Computed values

In experiments on ZrCo (Pm-3m), the formation enthalpy is -71.6 kJ/mol (298 K, direct synthesis calorimetry). Within r²SCAN+rVV10, B2 ZrCo in Pm-3m (no spin) is found to have a formation energy from the elements of -0.13 eV per atom. GaMnN₂ in P4̄m2, No. 115 was studied in HSE06, where its computed Eg equals 0.00 eV.